Computed values

MACE-MPA-0 (machine-learned potential) predicts that rhombohedral cuprous aluminate (space group R3m) has a K_0 of 111 GPa. Experimentally, CuAlO2 (R-3m) has a bulk modulus of 200 GPa (high-pressure X-ray diffraction).
DFT-LDA gives MgZn4O5 (space group Cm) (-3.6% biaxial strain in the (100) plane, other dimensions held) a conduction-band effective mass of 0.20 m_e.
r2SCAN meta-GGA gives KLaZr2O6 (space group P4/mmm) (remark: doubtful) a hole effective mass (harmonic mean over directions) of 1.641 m_e.
mBJ predicts that TaNb2VO10 (space group P-4) (-3.6% biaxial strain in the (001) plane, other dimensions held) has a calculated min. direct gap of 3.092 eV.